compound & symmetry & lab value & theory & theoretical bandgap energy [eV] \\
\hline
tetragonal EuThB$_{4}$C$_{4}$ & P4/m & - & r2SCAN & 0.00 \\
orthorhombic calcium cobalt oxide (Ca$_{2}$CoO$_{4}$) & Pnma & - & HSE06 & 3.28 \\
orthorhombic potassium sodium vanadium oxide (KNa$_{2}$VO$_{4}$) & Ama2 & - & HSE06 & 5.50 \\
rhombohedral rubidium nickel palladium fluoride (Rb$_{2}$NiPdF$_{6}$) & R$\bar{3}$m & - & r2SCAN+U & 2.30 \\
orthorhombic cesium sodium titanium sulfide (CsNaTiS$_{3}$) & Cmcm & - & HSE06 & 2.25 \\
rhombohedral rubidium lutetium selenide (RbLuSe$_{2}$) & R$\bar{3}$m & - & HSE06 & 2.82 \\
orthorhombic ordered Cs$_{0.25}$Rb$_{0.5}$K$_{0.25}$S & Pmm2 & - & HSE06 & 2.75 \\
monoclinic potassium iron titanium selenide (KFeTi$_{2}$Se$_{5}$) & P2$_{1}$/m & - & r2SCAN & 0.00 \\
hexagonal strontium iridium germanide (SrIr$_{3}$Ge$_{2}$) & P6/mmm & - & r2SCAN & 0.00 \\
tetragonal ZnGa$_{2}$GeN$_{4}$ & I$\bar{4}$ & ZnGa2GeN4 (alloy, P63mc): band gap 3.02 eV & HSE06 & 2.91 \\
cubic potassium strontium tin chloride (KSr$_{3}$SnCl$_{3}$) & Pm$\bar{3}$m & - & HSEsol & 0.57 \\
L10 FeNi & P4/mmm & - & PBE & 0.00 \\
monoclinic Cs$_{4}$BTe$_{2}$I$_{3}$ & C2/m & - & HSE06 & 3.32 \\
monoclinic ordered TiSe$_{0.6}$S$_{1.4}$ & Cm & - & HSE06 & 0.25 \\
hexagonal potassium zinc phosphide (KZnP) & P6$_{3}$/mmc & - & DD-RSH-CAM with spin-orbit coupling & 1.94 \\
triclinic Nb$_{2}$V$_{2}$O$_{7}$F$_{5}$ & P1 & - & r2SCAN+rVV10 & 1.12 \\
cubic potassium beryllium fluoride (K$_{3}$BeF$_{5}$) & Fm$\bar{3}$m & - & r2SCAN+rVV10 & 6.21 \\
rhombohedral SrAl$_{2}$O(BO$_{3}$)$_{2}$ & R32 & - & HSE06 & 6.42 \\
rhombohedral cesium germanium chloride & - & - & DD-RSH-CAM with spin-orbit coupling & 3.16 \\
A15 Mo3Os & Pm-3n & band gap 0 eV (A15, a metal, no gap) & r2SCAN & 0.00 \\
monoclinic strontium calcium tungsten oxide (SrCa$_{2}$WO$_{6}$) & P2$_{1}$ & - & r2SCAN & 3.61 \\
Mn4CuSn2Sb2 & P-6m2 & - & r2SCAN & 0.00 \\
monoclinic Sn$_{2}$(BF$_{4}$)F$_{3}$ & Cc & - & r2SCAN+rVV10 & 4.18 \\
hexagonal Li$_{2}$NbSe$_{2}$Br & P6$_{3}$/mmc & - & HSE06+D3 & 1.55 \\